First-principles data

r²SCAN gives Co6Al5Ga3 (space group Pm) a cell volume per atom of 12.7 Å³ per atom.
r²SCAN predicts that PbGe2SeTe2 (space group I4/mmm) has an electron effective mass m* of 0.07 m0.
HSE06 predicts that VWO4 (space group Pmn21) has a net magnetic moment μ of 0.35 μ_B/atom.
LDA gives HgSnSeTe (space group Amm2) a mean density of states in a window of roughly ±0.2 eV centred on EF of 0.389 states/eV per atom.
r²SCAN gives Ge4SeTe3 (space group Cm) ([010], [001] shear strain component = +5.4%) a theoretical lowest direct bandgap of 0.506 eV.
rMS-RPBEl predicts that In5SiS4 (space group I4/m) (remark: doubtful: it includes the strain energy of another functional's geometry) has a formation enthalpy of -0.20 eV/atom.
PET-OMat-S (machine-learned potential) predicts that Ti4In2Sn5Ge (space group Cm) (remark: without LO-TO splitting) has a highest optical phonon frequency at Γ of 215 1/cm.
PBEsol predicts that Mn2Cr3GaS8 (space group R-3m) (remark: not the ground state) has a shear sound speed (polycrystalline) of 2.896 km/s and a Debye temperature from elastic constants of 370.2 K.
PBEsol predicts that cadmium(II) selenide (space group R3m) has a harmonic mean of the directional hole effective masses of 0.144 m0, a Hill shear modulus of 15.05 GPa, a VRH Young's modulus of 41.19 GPa, an elastic stiffness c11 of 74.00 GPa and an elastic stiffness c12 of 44.62 GPa. In experiments on CdSe (P63mc), the hole mass is 0.6 m_e (density-of-states), the shear modulus is 15.29 GPa (polycrystal, 295 K, from pulse-echo speeds of sound) and the Young's modulus is 50 GPa.
r2SCAN+D3(BJ) gives C14H12O8S4 (space group P-1) (uniaxial strain ε = +0.5% along [001]) a largest S–ligand distance in the first coordination shell of 1.760 Å.
rev-vdW-DF2 gives In2AlGaSe6 (space group R3m) (under uniaxial strain of +1.5% in the [11-20] direction, other dimensions fixed) a theoretical lowest direct bandgap of 0.387 eV.
LDA predicts that La3Pd2 (space group I4/mmm) (on the lattice of La3Cu2) has a mean density of states in a window of roughly ±0.2 eV centred on EF of 1.080 states/eV per atom.
r2SCAN+D3(BJ) gives Zr3S2Te2Se2 (space group P1) (P1-type order, 53% pairs of dissimilar atoms) a cell volume per atom of 27.0 Å³ per atom.
PBEsol+DMFT gives CoCu3Al4 (space group P4/mmm) a largest persistent d-electron local moment in the paramagnet of 0.245 Bohr magnetons, a largest equal-time local magnetic moment of any d shell of 1.302 Bohr magnetons and a quasiparticle mass renormalization of 1.286.
rSCAN gives PbSnS2 (space group Amm2) ((001)-plane biaxial strain: -0.5%) an electron effective mass m* of 0.22 m0.
SOGGA gives VW3S4Te4 (space group Pm) (remark: doubtful: it includes the strain energy of another functional's geometry) a formation enthalpy of -0.49 eV/atom.